Computed values

* V-Ti-Rh compound V3TiRh2 [P4mm]: LDA V/N 13.2 Å³/atom
* Pd [Fm-3m], -1.6% biaxial strain in the (110) plane: mBEEF V/N 14.6 Å³/atom; vs experiment: unstrained Pd (Fm-3m): volume = 14.71 Å³/atom (diffraction)
* ordered ScTe0.5S0.5 [R-3m]: r2SCAN+rVV10+SOC V/N 21.0 Å³/atom
* lithium aluminum selenide LiAlSe2 [I-42d]: HSE06 V/N 23.2 Å³/atom
* InFeVBr6 [P312]: SevenNet-l3i5 (machine-learned potential) (remark: not the ground state) V/N 30.6 Å³/atom
* Nb-Mo compound NbMo3 [Immm]: mBEEF V/N 15.9 Å³/atom
* Pb6S5Se [C2/m]: r2SCAN+SOC V/N 26.9 Å³/atom
* Pd-Ga compound Pd2Ga3 [P-3m1]: HSE06 V/N 16.3 Å³/atom
* ordered LaYP0.5Sb0.5Bi [P2/m], +2.4% isotropic strain within the (100) plane: PBEsol V/N 30.8 Å³/atom
* AgMgAsS4 [I-4]: PBEsol V/N 21.5 Å³/atom
* δ-YH2: SevenNet-l3i5 (machine-learned potential) V/N 11.8 Å³/atom; vs experiment: volume = 12.02 Å³/atom (diffraction)
* La-Pt-Ag compound La2PtAg3 [Pmm2]: HISS V/N 24.8 Å³/atom
* barium gold phosphide BaAu2P4 [I4/mmm]: r2SCAN V/N 21.7 Å³/atom; vs experiment: BaAu2P4 (Fddd): volume = 22.54 Å³/atom (293 K, diffraction)
* Nb-Zn-Pt compound NbZnPt2 [P4/mmm]: r2SCAN+SOC V/N 15.5 Å³/atom
* Au2ZnSnTe4 [I-4]: optPBE-vdW V/N 33.1 Å³/atom
* scheelite-type YVO4, uniaxial strain ∥ [001]: +2%: r2SCAN V/N 11.9 Å³/atom; vs experiment: unstrained YVO4 (I41/amd): volume = 13.28 Å³/atom (diffraction)
* YScCS [P6_3mc]: LDA V/N 16.2 Å³/atom
* VRh3Ga2 [P4/mmm]: PET-OMat-S (machine-learned potential) V/N 13.9 Å³/atom
* cadmium mercury selenide Cd2HgSe3 [Imm2]: LDA V/N 27.1 Å³/atom
* Sr-Ca-Pt-Zn compound SrCaPt3Zn [R3m], uniaxial strain ∥ [1-100]: -0.75%: r2SCAN+SOC V/N 19.0 Å³/atom
* ordered SnSe0.5S0.5 [Pmc2_1]: rVV10 V/N 27.4 Å³/atom
* ordered LaAs0.5Sb0.5 [P4/mmm]: r2SCAN V/N 32.7 Å³/atom
* stishovite (SiO2) [P4_2/mnm]: rev-vdW-DF2 V/N 7.9 Å³/atom; vs experiment: volume = 7.77 Å³/atom (diffraction)
* ilmenite-type NaNbO3 [R-3]: optB86b-vdW V/N 12.8 Å³/atom; vs experiment: volume = 12.83 Å³/atom (diffraction)
* barium aluminum nitride Ba3AlN3 [P6_3/m]: PBEsol V/N 22.3 Å³/atom
* Y2O2Te [P-3m1]: r2SCAN-L V/N 18.9 Å³/atom
* AlB2-type HfB2: HISS V/N 9.8 Å³/atom; vs experiment: volume = 9.90 Å³/atom (diffraction)
* MgZn2SeTe2 [P3m1]: r2SCAN V/N 28.0 Å³/atom
* B2 RuAl [Pm-3m]: mBEEF V/N 13.0 Å³/atom; vs experiment: volume = 13.39 Å³/atom (diffraction)
* HfZrTiTeS5 [P1]: r2SCAN+D3(BJ) V/N 23.3 Å³/atom
* NiAs-type SnCu: HSE03 V/N 19.0 Å³/atom; vs experiment: volume = 19.33 Å³/atom (diffraction)
* Na2Mg2SbP [P4/nmm], 2 + 2 superlattice: PBEsol V/N 24.0 Å³/atom